DFT results

| compound | symmetry | case | method | remark | result | lab value |
|---|---|---|---|---|---|---|
| cubic SnPtCa | #198 | fixed SrPtSn cell | GGA-PBEsol | - | density of states within about 0.4 eV of the Fermi energy 0.516 states/eV per atom | - |
| trigonal OsMoKO6 | #162 | - | r²SCAN | - | calculated energy band gap 0.00 eV | - |
| rhombohedral Ni4AsN7 | #146 | fixed Pd4AsN7 cell | r²SCAN | - | mean nearest-neighbour distance 1.557 Å; mean Ni-site bond distance (CN = 6) 2.289 Å | - |
| monoclinic Pb3Ru2La3 | #12 | - | r²SCAN | - | density of states within about 0.2 eV of the Fermi energy 0.542 states/eV per atom; arithmetic mean of the Voigt and Reuss shear moduli 27.39 GPa; Young's modulus (Voigt–Reuss–Hill average) 72.27 GPa; polycrystalline Poisson's ratio ν (Hill average) 0.320; isotropic aggregate V_P 3.290 km s⁻¹; aggregate shear-wave velocity V_S 1.694 km s⁻¹ | - |
| tetragonal InCs2F5 | #123 | - | HSE | - | lattice parameter a 6.762 Å; lattice constant c 4.263 Å; mass density 4.052 g/cm^3; mean nearest-neighbour distance 2.358 Å | - |
| Mo2Ga2C | P63/mmc | +0.8% uniaxial strain along [0001] | r²SCAN | - | lattice parameter a 3.043 Å; lattice constant c 18.12 Å; mass density 7.848 g/cm^3; mean nearest-neighbour distance 2.260 Å; shortest bond length from C to its first coordination sphere 2.117 Å; longest C bond length in the first coordination shell 2.117 Å | unstrained Mo2Ga2C (P63/mmc): a = 3.031, c = 18.11 Å |
| MgHgTe2 | Pmn21 | - | rSCAN | - | calculated energy band gap 0.92 eV | - |
| Cs2FeF5 | P4/mmm | - | GGA-PBEsol | - | arithmetic mean of the Voigt and Reuss shear moduli 13.08 GPa; Young's modulus (Voigt–Reuss–Hill average) 33.19 GPa; highest zone-center phonon frequency of the computed cell 493.2 cm^-1; largest on-site spin moment 3.963 Bohr magnetons; polycrystalline Poisson's ratio ν (Hill average) 0.269; isotropic aggregate V_P 3.195 km s⁻¹ | - |
| monoclinic Ga2Ru8TaZr5 | #10 | - | SevenNet-l3i5 (machine-learned potential) | - | atomic volume 16.6 Å^3/atom | - |
| H4Hg2P2BrCl | Pmm2 | - | DD-r2SCANH | - | calculated minimum direct band gap 4.371 eV | - |
| monoclinic Cr3Ti5C2N2 | #5 | - | PET-OMat-S (machine-learned potential) | - | atomic volume 11.9 Å^3/atom | - |
| trigonal In2Au3PdCa2 | #156 | - | WC | - | calculated energy band gap 0.00 eV | - |
| Ti4FeCo3 | I4/mmm | I4/mmm order with 50% unlike pairs | GGA-PBEsol | - | mass density 6.997 g/cm^3; mean nearest-neighbour distance 2.532 Å; lattice parameter a 4.146 Å; lattice constant c 23.42 Å | - |
| FeGe2F6 | P-1 | -2% biaxial strain in the (001) plane | HSE | - | magnetic moment per atom 0.44 μB per atom | - |
| Co2P2O7 | C2/m | - | DFT-LDA | - | density of states within about 0.4 eV of the Fermi energy 0.669 states/eV per atom; spin polarisation in the vicinity of the Fermi level -99.41 %; largest on-site spin moment 2.610 Bohr magnetons | - |
| Sr3WO6 | C2/m | +1% biaxial strain in the (010) plane | MS2 | - | m_e* 0.96 mₑ | - |
| orthorhombic Zn2Cd3Se2Te3 | #44 | - | PET-OMat-S (machine-learned potential) | - | lowest zone-centre optic mode frequency (negative when imaginary) 30.39 cm^-1 | - |
| monoclinic Rh2SrSiGe | #8 | - | MS1 | doubtful: it includes the strain energy of another functional's geometry | E_f -0.84 eV atom⁻¹ | - |
| Pb2STe | R-3m | R3m order with 50% unlike pairs | r²SCAN | - | atomic volume 30.5 Å^3/atom | - |
| tetragonal InLi2BS4 | #82 | - | PET-OMAD-S (machine-learned potential) | - | B_0 50 GPa | - |
| Sr2TeBr2 | R-3m | - | MACE-MPA-0+D3(BJ) (machine-learned potential) | without LO-TO splitting | highest-frequency Γ mode without LO–TO splitting 152 cm^-1 | - |
| tetragonal AlLaOSe2 | #129 | - | r²SCAN | - | E_f -2.15 eV atom⁻¹ | - |
| tetragonal Cu3AsTe4 | #121 | - | HSE12s | - | calculated energy band gap 0.00 eV | - |
| tetragonal InMn2CuTe4 | #121 | - | MS-PBEl | doubtful: it includes the strain energy of another functional's geometry | E_f -0.33 eV atom⁻¹ | - |
| monoclinic Ge6S2SeTe3 | #12 | - | evGW0@r2SCAN | - | calculated energy band gap 0.24 eV | - |
| rhombohedral GaCr2N | #166 | - | r²SCAN | - | E_f -0.38 eV atom⁻¹ | - |
| hexagonal Al3RuHf2 | #194 | - | MACE-MPA-0 (machine-learned potential) | - | E_f -0.60 eV atom⁻¹ | - |
| rhombohedral AlNiLa2O6 | #148 | - | GGA-PBEsol | - | E_f -2.77 eV atom⁻¹ | - |
| orthorhombic CaSr2BaS4 | #65 | (001) biaxial strain, ε = -3% | PBEsol+D3 | doubtful | m_e* 0.37 mₑ | - |
| cubic In4Ir | #229 | fixed FeIn4 cell | PET-OMat-S (machine-learned potential) | - | isotropic aggregate V_P 4.087 km s⁻¹; aggregate shear-wave velocity V_S 2.103 km s⁻¹; Debye temperature (elastic) 245.4 K | - |
| monoclinic NbNO2F6 | #12 | under an applied pressure of 1 GPa | DD-RSH-CAM | - | calculated energy band gap 10.05 eV | - |
| rhombohedral RhBO3 | #167 | - | GGA-PBEsol | - | lattice parameter a 4.640 Å; lattice constant c 14.28 Å; mass density 6.051 g/cm^3; mean nearest-neighbour distance 1.508 Å | a = 4.615, c = 14.349 Å (calcite) |